Simulation summary

At the mBEEF level, MgCd₂Be₂Te₅ in I-4m2 shows a V/N of 29.4 A^3/atom.
At the PET-MAD-S 1.6 (machine-learned potential) level, Ba2Zn2PSbF2 in P4mm (remark: without LO-TO splitting) shows a top zone-centre optical mode of 291 1/cm.
According to GFN1-xTB (tight binding), In₂Ga₃BP₆ in Pmm2 has a wavenumber of the lowest-lying optical phonon at the Brillouin zone centre (negative if imaginary) of 42.71 1/cm.
At the DFT (r2SCAN) level, In₂Ga₄AsP₃Sb₂ in C2 shows a ΔEf of -0.31 eV atom⁻¹.
According to RPA@r2SCAN, indium monoselenide (InSe) in F-43m has a relative energy vs. the R3m polymorph of 385.9 meV/atom.
According to DFT-LDA, V3S3SeTe2 in Cm has a net magnetization of 0.00 μB per atom.
At the DFT (r2SCAN) level, Sc₅Co₄Ni in P4/mmm (+0.8% uniaxial strain along [100]) shows a density of electronic states g(E) within roughly 0.2 eV on either side of the Fermi level of 0.386 states/eV per atom, a spin polarisation near the Fermi level of 27.38 %, a highest spin magnetic moment among all atomic sites of 1.145 μB, a strain energy per atom of 0.539 meV/atom and a uniaxial stress (tension positive) of 1.386 GPa.
At the DFT (r2SCAN) level, Ba₃Sr₃P₃ICl₂ in Cm (-1.2% biaxial strain in the (001) plane) (remark: without LO-TO splitting) shows a top zone-centre optical mode of 254 1/cm.
According to HSE06+D3, SiF4 in I-43m (at 6 GPa) has a calculated band gap of 10.42 eV.
According to DFT (r2SCAN), La₆As₂SbBi₃ in C2/m (at 6 GPa) has a d_max from La to its first coordination shell of 3.237 Å and a relative volume variation of -8.456 %.
According to DFT (PBEsol), Co4N in Pm-3m (+2% uniaxial strain along [111], other dimensions held) has a density of electronic states g(E) within roughly 0.2 eV on either side of the Fermi level of 1.335 states/eV per atom, a spin polarisation near the Fermi level of -79.76 %, a highest spin magnetic moment among all atomic sites of 1.937 μB, a strain energy per atom of 4.443 meV/atom and a uniaxial stress (tension positive) of 6.955 GPa. Experimentally, Co4N (Pm-3m) has an ordered moment of 1.75 μB (film, for Co, 17 K, polarised neutron reflectivity at 0.5 T).
According to DFT (PBEsol), Rb4HClBr2 in P2/m (-3% uniaxial strain along [001], other dimensions held) has a strain energy per atom of 2.471 meV/atom and a uniaxial stress (tension positive) of -0.760 GPa.